Task: estimate the SG4 result for Ag5In2 [P-1] (on the lattice of Ag5Al2).
Answer: DOS within ~0.2 eV of E$_{F}$ 0.240 states/eV per atom

Q: What does DFT (r2SCAN) give for tantalum arsenide [Fm$\bar{3}$m, No. 225]?
A: The mass per unit volume is 11.82 g/cm3, the nearest-neighbor distance averaged over all atoms is 2.619 angstrom, the lattice parameter a is 5.239 angstrom and the mean distance d$_{avg}$ of the 6 nearest atoms from the As site is 2.619 angstrom.

Q: What does PBEsol+DMFT give for ZrVS$_{2}$ [Pmma, No. 51]?
A: The calculated bandgap is 0.0 eV.

Task: estimate the DFT (PBEsol) result for CoNi$_{6}$Sb [P4/mmm, No. 123] (+1% biaxial strain in the (110) plane, other dimensions held).
Answer: net magnetization 0.5 μB per atom

Task: estimate the PBEsol+SOC result for U$_{2}$Zr [P6/mmm, No. 191].
Answer: DOS within ~0.2 eV of E$_{F}$ 2.077 states/eV per atom

Q: What does DFT (LDA) give for CdZnSe2 [P4/mmm]?
A: The atomic volume is 20 Å³/atom.

Q: What does DFT (PBEsol) give for Ca2LuCo7P3 [I-4m2]?
A: The mass per unit volume is 6.995 g/cm3, the nearest-neighbor distance averaged over all atoms is 2.364 angstrom, the lattice parameter a is 3.805 angstrom, the unit cell dimension c is 24.93 angstrom and the mean radius of the first coordination shell around the cobalt site is 2.417 angstrom.

Task: estimate the DFT (r2SCAN) result for Sr4CaS5 [I4/mmm].
Answer: B$_{0}$ 54 GPa

Q: What does DFT (r2SCAN) give for Sc$_{4}$AsSb$_{2}$Bi [P2/m, No. 10] (at 1 GPa)?
A: The distance from As to its farthest first-shell neighbor is 2.818 angstrom and the relative change in volume ΔV/V$_{0}$ is -1.347 %.

When HgS (red HgS, P3121) is measured, the band gap is 2.1 eV.
Task: estimate the DFT (r2SCAN) result for wurtzite mercury sulfide [P6$_{3}$mc, No. 186].
Answer: calculated bandgap 0.0 eV

Q: What does hybrid DFT (HSE06) give for Rb$_{2}$LaYO$_{4}$ [P2/m, No. 10]?
A: The calculated bandgap is 4.6 eV.

As measured, NbSe2 (P63/mmc) has a bulk modulus of 41 GPa.
Q: What does GFN1-xTB (tight binding) give for 1T-niobium diselenide?
A: The B$_{0}$ is 72 GPa.

Q: What does PBEsol+D3(BJ) give for ordered Hg$_{0.5}$Zn$_{0.5}$S [R3m, No. 160]?
A: The atomic volume is 22 Å³/atom.

Task: estimate the evGW0@r2SCAN result for Ga$_{2}$Se$_{2}$Te [I4$_{1}$md, No. 109].
Answer: calculated bandgap 3.1 eV

Q: What does hybrid DFT (HSE06) give for Ag$_{2}$HgSiSeTe$_{3}$ [Cm, No. 8]?
A: The electron band mass is 0.11 mₑ.

Task: estimate the MN15-L result for FeAgO4 [I-4].
Answer: DOS within ~0.2 eV of E$_{F}$ 0.406 states/eV per atom, spin polarization near E$_{F}$ 52.82 % and highest spin moment of any atom 1.511 Bohr magnetons

Task: estimate the BLYP result for Fe$_{5}$Si [P$\bar{6}$2m, No. 189] (+1% biaxial strain in the (0001) plane, other dimensions held).
Answer: net magnetization 2.0 μB per atom

Experimentally, C12H14Cl2N2O8 (P-1) at ambient pressure has a volume of 10.17 Å³/atom (120 K, diffraction).
Q: What does r2SCAN+rVV10 give for C$_{12}$H$_{14}$Cl$_{2}$N$_{2}$O$_{8}$ [P$\bar{1}$, No. 2] (at 4.5 GPa)?
A: The atomic volume is 8 Å³/atom.

Q: What does PET-OMat-S (machine-learned potential) give for Hf$_{3}$Zr$_{3}$CoSb$_{2}$ [P$\bar{6}$2m, No. 189]?
A: The B$_{0}$ is 115 GPa.

Task: estimate the DFT (PBEsol) result for KYS$_{2}$ [R$\bar{3}$m, No. 166] (on the lattice of KLaS2).
Answer: B$_{0}$ 27 GPa

Task: estimate the DFT (r2SCAN) result for CaCrCl$_{6}$ [R$\bar{3}$, No. 148].
Answer: formation energy from the elements -1.7 eV/atom

Task: estimate the DFT (PBEsol) result for SbGaF$_{6}$ [R$\bar{3}$, No. 148].
Answer: formation energy from the elements -2.4 eV/atom

Q: What does DFT (r2SCAN) give for Sc$_{3}$Y$_{4}$BN$_{8}$ [P3m1, No. 156]?
A: The atomic volume is 15 Å³/atom.

Experiment gives Ca3Co2O6 (R-3c) an ordered moment of 5.25 μB (trigonal, single crystal, for Co, magnetometry).
Task: estimate the DFT (r2SCAN) result for Ca$_{3}$Co$_{2}$O$_{6}$ [R$\bar{3}$c, No. 167].
Answer: highest spin moment of any atom 2.898 Bohr magnetons

Q: What does PET-OMat-S (machine-learned potential) give for NaRuFeP2 [I-4m2]?
A: The minimum optical phonon frequency ω$_{min}$ at the Γ point (imaginary modes negative) is 175.9 1/cm.

Task: estimate the DFT (PBEsol) result for NaRuBiSbO$_{6}$ [R3, No. 146].
Answer: net magnetization 0.1 μB per atom

Task: estimate the rVV10 result for C4Cl3CoO4Ge [R3] (at 2 GPa) (remark: without LO-TO splitting).
Answer: maximum zone-center phonon frequency (no LO-TO splitting) 2093 1/cm

Q: What does hybrid DFT (HSE06) give for Ni2O3 [Ia-3]?
A: The highest spin moment of any atom is 1.217 Bohr magnetons.

Task: estimate the DFT (LDA) result for LaFeC$_{2}$ [Cc, No. 9] (on the lattice of CeFeC2).
Answer: DOS within ~0.2 eV of E$_{F}$ 0.615 states/eV per atom and highest spin moment of any atom 0.000 Bohr magnetons

Task: estimate the PET-OMat-S (machine-learned potential) result for HfNi$_{4}$Zn [F$\bar{4}$3m, No. 216].
Answer: atomic volume 13 Å³/atom

Q: What does hybrid DFT (HSE06) give for Li2US3 [C2/m]?
A: The highest spin moment of any atom is 1.859 Bohr magnetons.

Task: estimate the DFT (r2SCAN) result for Ba$_{2}$Pd$_{2}$TeSeO$_{12}$ [C2, No. 5].
Answer: harmonic mean of the directional hole effective masses 3.044 mₑ